AgC3N4H2 (Pna21): calculated and measured properties

Volume: calculated: r²SCAN+rVV10 10.98 Å³/atom; r2SCAN meta-GGA 11.66 Å³/atom | expt.: 11.56 Å³/atom (298 K, diffraction)